Simulation summary

According to SevenNet-0 (machine-learned potential), K3H2Cl (space group P-3m1) has a lowest optical-branch frequency at the BZ center (negative for an imaginary mode) of 68.67 cm-1.

At the PET-OMAD-S (machine-learned potential) level, CaCd2In (space group Fm-3m) shows a lowest optical-branch frequency at the BZ center (negative for an imaginary mode) of 90.01 cm-1.

According to HSE06+D3(BJ), Ag2TeCl6 (space group R-3) has a lowest optical-branch frequency at the BZ center (negative for an imaginary mode) of 17.38 cm-1.

According to DFT-PBEsol, Mo3Cr (space group Immm) (+2% biaxial strain in the (001) plane, other dimensions held) has a lowest optical-branch frequency at the BZ center (negative for an imaginary mode) of 125.2 cm-1.

At the r2SCAN+D3(BJ)-ATM level, alpha-PbO2-type GeO2 (space group Pbcn) shows a lowest optical-branch frequency at the BZ center (negative for an imaginary mode) of 200.7 cm-1, an ε_∞ (isotropic average) of 4.086 and a long-wavelength refractive index n_∞ averaged over polarisation directions of 2.022. In the lab, GeO2 (P42/mnm) shows an electronic permittivity of 4.4 (along c). In the lab, GeO2 (quartz, P3121) shows a refractive index of 1.735.

According to DFT (r2SCAN), CsPtO6I (space group P312) has a lowest optical-branch frequency at the BZ center (negative for an imaginary mode) of 50.76 cm-1, an ε_∞ (isotropic average) of 3.687, a long-wavelength refractive index n_∞ averaged over polarisation directions of 1.920 and an optical birefringence (extraordinary minus ordinary) of -0.459.

At the MACE-MPA-0+D3(BJ) (machine-learned potential) level, BaO4Br2 (space group Ccce) shows a lowest optical-branch frequency at the BZ center (negative for an imaginary mode) of 60.40 cm-1.

According to DFT-PBEsol, Tl2ZrF6 (space group P-3m1) (at 2.5 GPa) has a lowest optical-branch frequency at the BZ center (negative for an imaginary mode) of 44.15 cm-1, an ε_∞ (isotropic average) of 3.237, a long-wavelength refractive index n_∞ averaged over polarisation directions of 1.799 and an optical birefringence (extraordinary minus ordinary) of -0.045.

According to DFT (r2SCAN), CuCdScS3 (space group Cm) (keeping the CuCdGaS3 lattice) has a lowest optical-branch frequency at the BZ center (negative for an imaginary mode) of 35.19 cm-1.

At the DFT-PBEsol level, AlSc2Zr (space group P4/mmm) shows a lowest optical-branch frequency at the BZ center (negative for an imaginary mode) of 149.4 cm-1, a phonon-limited basal-plane resistivity at room temperature of 39.79 μΩ cm, a phonon-induced electrical resistivity in the c direction at room temperature of 67.41 μΩ cm, an electron-phonon coupling strength λ of 0.518 and an electronic mean free path at room temperature of 2.986 nm.

At the HSE12s level, VRuGe (space group P-6m2) (keeping the NbRuGe lattice) shows a lowest optical-branch frequency at the BZ center (negative for an imaginary mode) of 22.98 cm-1.

At the hybrid DFT (HSE06) level, wurtzite-kesterite silver zinc tin sulfide (+1.5% biaxial strain in (001), no Poisson relaxation) shows a lowest optical-branch frequency at the BZ center (negative for an imaginary mode) of 38.36 cm-1.